First-principles data

tetragonal B2NAs [P-4m2] by PET-MAD-S 1.6 (machine-learned potential) → average volume per atom 9.6 Å3/atom
orthorhombic AlGaScN3 [Imm2], at p = 5 GPa by GGA-PBEsol → largest N–ligand distance in the first coordination shell 2.171 Å, volume change -2.090 %
rhombohedral Ga2Se2Te [R-3m], -0.5% isotropic strain within the (0001) plane by DFT-LDA → N(E) within ~0.2 eV of EF 0.287 states/eV per atom, strain energy 0.475 meV per atom, avg. in-plane stress (+ = tension) -0.683 GPa
cubic Cd3BeS4 [P-43m], biaxially strained by +1% in the (001) plane, cell otherwise fixed by BLYP+D3(BJ) (remark: without LO-TO splitting) → maximum zone-center phonon frequency (no LO-TO splitting) 465 cm-1
rhombohedral WCaO3 [R-3c] by DFT-LDA → N(E) within ~0.2 eV of EF 0.446 states/eV per atom
trigonal PtTiHfSe6 [P3m1] by rVV10 (remark: without LO-TO splitting) → maximum zone-center phonon frequency (no LO-TO splitting) 260 cm-1
orthorhombic Pt4Ti4Ge3Si [Amm2] by PET-OMAD-S (machine-learned potential) → average volume per atom 17.1 Å3/atom
orthorhombic GaW6Ti [Amm2] by GGA-PBEsol → compression modulus 259 GPa
trigonal ZnHgCd2Te4 [P3m1], +2.25% [0001]/[11-20] shear strain by HSE → lowest optical phonon frequency at Γ (imaginary shown as negative) 22.23 cm-1
Zn2SiO4 [Cmmm] by r2SCAN-L → theoretical band-gap energy 2.16 eV; vs lab value: Zn2SiO4 (willemite, R-3): band gap = 5.4 eV
orthorhombic PdNb2 [Fmmm], -0.5% isotropic strain within the (100) plane by HSE12s → theoretical band-gap energy 0.00 eV
cubic Co2Si [Fm-3m], +2% isotropic strain within the (001) plane by r2SCAN+rVV10 → N(E) within ~0.2 eV of EF 1.239 states/eV per atom, Fermi-surface average of vF 3.019 10⁵ m/s, spin polarization near EF -63.52 %, max. atomic spin moment ms 0.596 μB, strain energy 7.304 meV per atom, avg. in-plane stress (+ = tension) 4.994 GPa
monoclinic TiZrTe4 [P2/m], under uniaxial strain of -3% in the [001] direction by r2SCAN+rVV10 → strain energy 6.689 meV per atom, uniaxial stress (tension positive) -2.446 GPa
monoclinic WKCsO2F4 [Cm], +3% isotropic strain within the (001) plane by r2SCAN+D3(BJ)-ATM → average ε∞ 2.361, static refractive index n(0) averaged over directions 1.536
LaGa2 [Fd-3m] by optB88-vdW → average volume per atom 22.3 Å3/atom; vs lab value: LaGa2 (P6/mmm): volume = 23.79 Å³/atom (diffraction)
monoclinic GeSn4C [Cm], at p = 4.5 GPa by v2-sregTM → N(E) within ~0.2 eV of EF 0.125 states/eV per atom
tetragonal SnAlGa4Ni6 [I4/mmm] by BLYP (remark: doubtful: it includes the strain energy of another functional's geometry) → formation energy -0.13 eV per atom
monoclinic Se [C2/m], at p = 4 GPa by vdW-DF2 → average volume per atom 26.3 Å3/atom; vs lab value: Se (P21/c) at ambient pressure: volume = 29.25 Å³/atom (150 K, diffraction)
orthorhombic PdSi, biaxially strained by -3% in the (001) plane, cell otherwise fixed by GGA-PBEsol (remark: without LO-TO splitting) → maximum zone-center phonon frequency (no LO-TO splitting) 418 cm-1
tetragonal Ni2PtY3 [P4/mmm] by MACE-MPA-0 (machine-learned potential) → average volume per atom 20.2 Å3/atom
TiSe2I2 [C2/m] by rVV10 → theoretical band-gap energy 0.61 eV
tetragonal Ag3Zr2 [P4/nmm], -2% isotropic strain within the (100) plane by GGA-PBEsol → lowest optical phonon frequency at Γ (imaginary shown as negative) 54.61 cm-1
rhombohedral LuSbO3 [R3m] by HSE → theoretical band-gap energy 4.70 eV
tetragonal Al6Cu2Rh3Pt [I4mm] by PET-OMAD-S (machine-learned potential) → θD^el 383.6 K
tetragonal Cs2SeI4 [I4/mmm], +3% isotropic strain within the (001) plane by r2SCAN+D4 → lowest optical phonon frequency at Γ (imaginary shown as negative) 16.38 cm-1, average ε∞ 3.499, static refractive index n(0) averaged over directions 1.871
LaScSe2 [R-3m] by MS-B86bl → N(E) within ~0.2 eV of EF 0.561 states/eV per atom, Fermi-surface average of vF 5.621 10⁵ m/s
hexagonal LiSrSb [P-6m2] by GGA-PBEsol → θD^el 257.4 K
RuPSe [P21/c], +1.5% biaxial strain in the (001) plane by PET-OMat-S (machine-learned potential) (remark: without LO-TO splitting) → maximum zone-center phonon frequency (no LO-TO splitting) 356 cm-1
1T-SnSe2, +1.5% [11-20]/[1-100] shear strain by rMS-RPBEl → theoretical band-gap energy 0.84 eV; vs lab value: unstrained SnSe2 (P-3m1): band gap = 1.21 eV (300 K, piezoreflectance)
trigonal Zn3CdS2Se2 [P3m1] by r²SCAN → me* 0.15 m_0
YRhH6 [R-3m], on the lattice of LaRhH6 by r²SCAN → mean distance to the closest neighbouring atom 1.756 Å, avg. NN distance at the Y site (12 neighbors) 2.548 Å
tetragonal Pt2FeMn [I-4m2] by GGA-PBEsol → N(E) within ~0.2 eV of EF 0.750 states/eV per atom, Fermi-surface average of vF 3.069 10⁵ m/s, spin polarization near EF 55.80 %, max. atomic spin moment ms 3.388 μB